beta-AlGaO3 [C2/m], (100)-oriented surface, 17.7-Å-thick slab by HSE06@PBE => theoretical smallest direct gap 4.764 eV [lab value: AlGaO3 (alloy, R-3c): band gap 6.45 eV (film, XPS energy-loss onset)]
chalcopyrite-type ZnSnSb2, (110)-oriented surface, 8.9-Å-thick slab by HSEsol => theoretical smallest direct gap 1.065 eV [lab value: bulk ZnSnSb2 (chalcopyrite, I-42d): band gap 0.4 eV]
monoclinic ordered MoS1.25Se0.25Te0.5 [Cm], two-dimensional structure, 2 ML by PBE0@PBE => theoretical smallest direct gap 1.898 eV
rhombohedral CdCl2 [R-3m] by r2SCAN+D3(BJ) => theoretical smallest direct gap 4.248 eV [lab value: band gap 6.4 eV (single crystal, near-normal-incidence reflectance)]
trigonal ordered ZnS0.75Se0.25 [P3m1], (11-20)-oriented surface, 5.7-Å-thick slab by HSE06@PBE => theoretical smallest direct gap 3.844 eV
monoclinic SnPtSSe3 [C2/m] by rev-vdW-DF2 => theoretical smallest direct gap 0.760 eV
gamma-GaSe, two-dimensional structure, number of layers: 1 by HSE06+D4 => theoretical smallest direct gap 3.045 eV [lab value: GaSe (R3m): band gap 2.3 eV (film, doped, 3 layers, 77 K, Scanning tunnelling spectroscopy)]
ScZnInO4 [R3m] by HSE06 => theoretical smallest direct gap 3.523 eV
hexagonal CdTe [P63mc], (11-20)-oriented surface, 4.6-Å-thick slab by HSE06 => theoretical smallest direct gap 3.058 eV [lab value: CdTe (P63mc): band gap 1.47 eV (film, UV-Vis absorption)]
orthorhombic ordered In0.5Al0.5N [Pna21], (100)-oriented surface, 14.4-Å-thick slab by PBE => theoretical smallest direct gap 1.111 eV [lab value: In0.5Al0.5N (alloy, wurtzite, P63mc): optical gap 2.56 eV (film, sputtered on sapphire, degenerate n-type 10^20-10^21 cm-3, Burstein-Moss shifted)]
CuPt-ordered GaAs0.5Sb0.5 [R3m], (11-20)-oriented surface, 6.3-Å-thick slab by r²SCAN => theoretical smallest direct gap 0.533 eV [lab value: bulk GaAs0.5Sb0.5 (alloy, F-43m): band gap 0.81 eV]
Sc4O3Se2S [C2], (100) surface, 4.4 Å film by PBE => theoretical smallest direct gap 1.767 eV
rhombohedral ordered Cd0.5Zn0.5S0.5Se0.5 [R3m], (11-20)-oriented surface, 10.0-Å-thick slab by PBE+D3(BJ) => theoretical smallest direct gap 1.664 eV [lab value: Cd0.5Zn0.5S0.5Se0.5 (wurtzite, P63mc): band gap 2.45 eV (film, 300 K, optical transmission)]
tetragonal TiGeO4 [P-421m], (001)-oriented surface, 17.6-Å-thick slab by HSE06 => theoretical smallest direct gap 3.273 eV
Hg2As3I [C2/c], (001) surface, 4.2 Å film by HSE06 => theoretical smallest direct gap 2.163 eV
beta-Si3N4 [P63/m], (0001) surface, 4.4 Å film by LDA => theoretical smallest direct gap 1.358 eV [lab value: bulk Si3N4 (cubic spinel, Fd-3m): band gap 4.8 eV (powder, soft X-ray absorption and emission spectroscopy)]
orthorhombic Ga5NP3As [Imm2], (100)-oriented surface, 3.8-Å-thick slab by LDA => theoretical smallest direct gap 0.554 eV
monoclinic WMo2S3Se3 [Cm] by optB88-vdW => theoretical smallest direct gap 1.375 eV
monoclinic ordered Hf0.5Zr0.5SSe [Cm], two-dimensional structure, number of layers: 1 by HSE06@PBE => theoretical smallest direct gap 1.509 eV
InGa2Sb3 [I-4m2], (100) surface, 4.4 Å film by r²SCAN => theoretical smallest direct gap 0.942 eV
rhombohedral ordered Ga0.5Al0.5P0.75As0.25 [R3m], (11-20)-oriented surface, 5.9-Å-thick slab by PBE => theoretical smallest direct gap 0.535 eV
t-ZrO2, (100)-oriented surface, 7.2-Å-thick slab by RPBE => theoretical smallest direct gap 3.472 eV [lab value: ZrO2 (tetragonal, P42/nmc): smallest direct gap 5.87 eV (film, nanostructure, 5 nm layers in Al2O3 nanolaminate, Al2O3 absorption subtracted, optical transmission and reflection)]
PbSeO3 [P21/m], sheet, 2 layers by HSE06@PBE => theoretical smallest direct gap 4.322 eV [lab value: bulk PbSeO3 (P21/m): band gap 3.17 eV]
CsRbO2 [Imm2], (100) surface, 4.2 Å film by HSE06@PBE => theoretical smallest direct gap 2.369 eV
monoclinic ordered Ga0.25Al0.75P0.25Sb0.75 [Cm], (010)-oriented surface, 10.6-Å-thick slab by HSE06 => theoretical smallest direct gap 1.448 eV
monoclinic ordered In0.25Ga0.75Se [P21/m] by HSE06@PBE => theoretical smallest direct gap 1.467 eV
tetragonal ordered Sn0.5Ge0.5O2 [I-4m2], (100)-oriented surface, 7.8-Å-thick slab by HSE06@PBE => theoretical smallest direct gap 3.662 eV
orthorhombic K2S3 [Cmc21], (100)-oriented surface, 14.7-Å-thick slab by PBE0@PBE => theoretical smallest direct gap 3.090 eV
ceria (CeO2) [Fm-3m] by HSEsol => theoretical smallest direct gap 3.558 eV [lab value: smallest direct gap 3.27 eV (cubic fluorite, powder, UV-vis absorption)]
cubic LiMgAs [F-43m] by LDA => theoretical smallest direct gap 1.578 eV
orthorhombic MgZnHgTe3 [Imm2], (100)-oriented surface, 11.2-Å-thick slab by PBEsol => theoretical smallest direct gap 1.191 eV
MgO, (110)-oriented surface, 4.5-Å-thick slab by PBE0@PBE => theoretical smallest direct gap 3.602 eV [lab value: bulk MgO (rock-salt, Fm-3m): band gap 7.8 eV (approximate)]